Computed values

crystal	space group	system	method	result	experimental value
hafnium trisulphide	P2_1/m	Ag_S center (site 2 of 3), 1 in 24	r2SCAN+rVV10	unit cell dimension a 5.017 Å; cell parameter along the b axis 3.595 Å; cell length c 9.027 Å; average distance from the dopant site to its nearest neighbor 2.430 Å; change in average atomic volume -1.057 %	-
monoclinic lanthanum orthoniobate	-	Y_Nb center, 1 in 4	DFT (r2SCAN)	unit cell dimension a 7.532 Å; cell parameter along the b axis 11.53 Å; cell length c 5.363 Å; average bond length at the dopant site (4 nearest neighbors) 2.201 Å; change in average atomic volume 2.133 %	-
GaAl3N3As	P3m1	-	DFT (r2SCAN)	unit cell dimension a 3.310 Å; cell length c 11.09 Å; calculated density 4.222 g/cm3; mean NN distance 1.973 Å; shortest interatomic distance 1.891 Å	-
Sn2AuCo	P-3m1	-	DFT (r2SCAN)	unit cell dimension a 4.088 Å; cell length c 5.325 Å	-
AgPdSr	Imma	-	DFT (r2SCAN)	unit cell dimension a 5.582 Å; cell parameter along the b axis 5.834 Å; cell length c 8.021 Å; calculated density 7.677 g/cm3; mean NN distance 2.982 Å; Sr–neighbour distance averaged over the 16 closest atoms 3.377 Å	-
FeZr2Sc	P4mm	Hf_Zr center (13-fold site), 1 in 16	DFT (r2SCAN)	unit cell dimension a 3.177 Å; cell length c 7.745 Å; average bond length at the dopant site (13 nearest neighbors) 3.003 Å; change in average atomic volume -0.189 %	-
In4As3Sb	Pmm2	S_As center (site 2 of 2), 1 in 12	DFT (r2SCAN)	unit cell dimension a 4.413 Å; cell parameter along the b axis 8.807 Å; cell length c 6.222 Å; average bond length at the dopant site (4 nearest neighbors) 2.681 Å; change in average atomic volume 0.241 %	-
Zn2CdSTe2	C222	Bi_Te center, 25% Bi	DFT (r2SCAN)	unit cell dimension a 4.176 Å; cell parameter along the b axis 7.114 Å; cell length c 10.04 Å; average bond length at the dopant site (4 nearest neighbors) 2.806 Å; change in average atomic volume 0.580 %	-
SnAu3Ag	C2/c	-	DFT (PBEsol)	unit cell dimension a 5.047 Å; cell parameter along the b axis 14.77 Å; cell length c 5.085 Å	-
NiZrSi2	Cmcm	-	DFT (r2SCAN)	unit cell dimension a 3.698 Å; cell parameter along the b axis 16.47 Å; cell length c 3.817 Å	-
ZnSr2S3	Pnma	-	hybrid DFT (HSE06)	unit cell dimension a 8.494 Å; cell parameter along the b axis 4.075 Å; cell length c 16.44 Å	a = 8.458, b = 4.069, c = 16.401 Å (powder, on the paper's own axes)
GaAu2Te3	Cc	-	DFT (r2SCAN)	unit cell dimension a 7.613 Å; cell parameter along the b axis 13.26 Å; cell length c 7.558 Å	-
vanadium(III) oxyfluoride	Pnma	N_O center, 1 in 8	hybrid DFT (HSE06)	unit cell dimension a 7.065 Å; cell parameter along the b axis 3.240 Å; cell length c 5.174 Å; average bond length at the dopant site (4 nearest neighbors) 2.009 Å; change in average atomic volume 0.149 %	-
Al3Ru5Ti2	P-1	Cd_Al center (site 1 of 2), 1 in 9	DFT (r2SCAN)	unit cell dimension a 3.058 Å; cell parameter along the b axis 6.749 Å; cell length c 6.747 Å; average bond length at the dopant site (8 nearest neighbors) 2.673 Å; change in average atomic volume 1.435 %	-
Al6NbTi5	Immm	Si_Al center (next to 4 Al, 2 Nb and 6 Ti), 1 in 18	DFT (r2SCAN)	unit cell dimension a 3.967 Å; cell parameter along the b axis 8.124 Å; cell length c 11.93 Å; average bond length at the dopant site (12 nearest neighbors) 2.799 Å; change in average atomic volume -0.715 %	-
Ni7Pd2Fe2Mn	P-4m2	-	DFT (r2SCAN)	unit cell dimension a 3.616 Å; cell length c 10.84 Å	-
GaZn2NO2	Cmc2_1	-	hybrid DFT (HSE06)	unit cell dimension a 9.638 Å; cell parameter along the b axis 5.608 Å; cell length c 5.235 Å; calculated density 5.785 g/cm3; mean NN distance 1.921 Å; shortest interatomic distance 1.890 Å	-
In5NP4	I-4	-	DFT (r2SCAN)	unit cell dimension a 9.028 Å; cell length c 5.721 Å	-
AlGaIn2P4	Pm	S_P center (site 3 of 8), 1 in 16	DFT (r2SCAN)	unit cell dimension a 7.005 Å; cell parameter along the b axis 4.024 Å; cell length c 13.31 Å; average bond length at the dopant site (4 nearest neighbors) 2.529 Å; change in average atomic volume 0.575 %	-
RhAgF4	Cmmm	Pd_Rh center, 25% Pd	r2SCAN+rVV10	unit cell dimension a 7.322 Å; cell parameter along the b axis 7.426 Å; cell length c 3.180 Å; average bond length at the dopant site (6 nearest neighbors) 2.110 Å; change in average atomic volume 0.169 %	-
Cu7Ag2	R-3	-	DFT (r2SCAN)	unit cell dimension a 4.584 Å; cell length c 19.07 Å; calculated density 9.480 g/cm3; mean NN distance 2.542 Å; shortest interatomic distance 2.490 Å	-
B20 GaPd	-	Al_Ga center, 1 in 16	DFT (r2SCAN)	unit cell dimension a 4.901 Å; average bond length at the dopant site (13 nearest neighbors) 2.803 Å; change in average atomic volume -0.180 %	-
Ge5Te6	C2/m	In_Ge center (site 2 of 3), 1 in 15	r2SCAN+rVV10	unit cell dimension a 7.063 Å; cell parameter along the b axis 4.079 Å; cell length c 21.07 Å; average bond length at the dopant site (6 nearest neighbors) 2.971 Å; change in average atomic volume 1.107 %	-
BiTl2ScS4	P2/m	Se_S center (6-fold site), 1 in 16	DFT (r2SCAN)	unit cell dimension a 6.929 Å; cell parameter along the b axis 3.955 Å; cell length c 7.788 Å; average bond length at the dopant site (6 nearest neighbors) 3.023 Å; change in average atomic volume 0.740 %	-